YPd2Si2 [I4/mmm]
functional: DFT (r2SCAN)
remark: doubtful: it includes the strain energy of another functional's geometry
formation energy: -1.0 eV per atom

hexagonal ZrNiSi [P63mc]
functional: DFT (r2SCAN)
formation energy: -0.9 eV per atom

orthorhombic AgSn2 [Pnnm]
functional: DFT (LDA)
remark: doubtful: it includes the strain energy of another functional's geometry
formation energy: 0.1 eV per atom

monoclinic K2ThSnSe2S2 [P2/m]
functional: DFT (r2SCAN)
formation energy: -1.5 eV per atom

orthorhombic ordered Mg0.5Zn0.5O [Pmn21]
functional: DFT-PBEsol
formation energy: -2.0 eV per atom

In4NP2As [P-4m2]
functional: DFT-PBEsol
formation energy: 0.0 eV per atom

triclinic MgGa2TeSe3 [P1]
functional: DFT-PBEsol
formation energy: -0.7 eV per atom

orthorhombic La3As2O [Immm]
functional: SevenNet-0 (machine-learned potential)
formation energy: -1.9 eV per atom

tetragonal SiS2
functional: DFT (LDA)
formation energy: -0.7 eV per atom
measured: SiS2 (Ibam): formation enthalpy = -250.6 kJ/mol (298 K)

MoRu3Cu2 [P4/mmm]
functional: DFT (r2SCAN)
formation energy: 0.3 eV per atom

cubic NaMgSb [F-43m]
functional: DFT-PBEsol
formation energy: -0.4 eV per atom

tetragonal NaBaSeF [P4/nmm]
functional: PET-MAD-S 1.6 (machine-learned potential)
formation energy: -2.7 eV per atom

tetragonal Mg4RhAu [P4/mmm]
functional: DFT-PBEsol
formation energy: -0.4 eV per atom

monoclinic Cd2Zn4S2TeSe3 [C2]
functional: MACE-MPA-0+D3(BJ) (machine-learned potential)
formation energy: -0.6 eV per atom

orthorhombic YAg [Cmcm]
functional: optB88-vdW
formation energy: -0.4 eV per atom
measured: YAg (Pm-3m): formation enthalpy = -53.6 kJ/mol

tetragonal PdRh2 [I4/mmm]
functional: hybrid DFT (HSE06)
formation energy: 0.1 eV per atom

orthorhombic ordered In0.5Al0.5As0.25Sb0.75 [Pmm2]
functional: hybrid DFT (HSE06)
remark: doubtful: it includes the strain energy of another functional's geometry
formation energy: -0.3 eV per atom

Ti4AlSnC2 [P-6m2]
functional: PET-OMAD-S (machine-learned potential)
formation energy: -0.8 eV per atom

Sn2GeSi [C2/m]
functional: DFT (r2SCAN)
formation energy: 0.1 eV per atom

orthorhombic Na4AuBr3 [Cmmm]
functional: DFT (r2SCAN)
formation energy: -1.5 eV per atom

tetragonal Ti3Pd2Zn [P4mm]
functional: hybrid DFT (HSE06)
remark: doubtful: it includes the strain energy of another functional's geometry
formation energy: -0.5 eV per atom

orthorhombic LuRu2RhB2 [Cmmm]
functional: DFT-PBEsol
formation energy: -0.6 eV per atom

tetragonal Ti2CuPb [P4/mmm]
functional: PET-OMat-S (machine-learned potential)
formation energy: 0.0 eV per atom

orthorhombic In5GaP5As [Pmm2]
functional: hybrid DFT (HSE06)
remark: doubtful: it includes the strain energy of another functional's geometry
formation energy: -0.4 eV per atom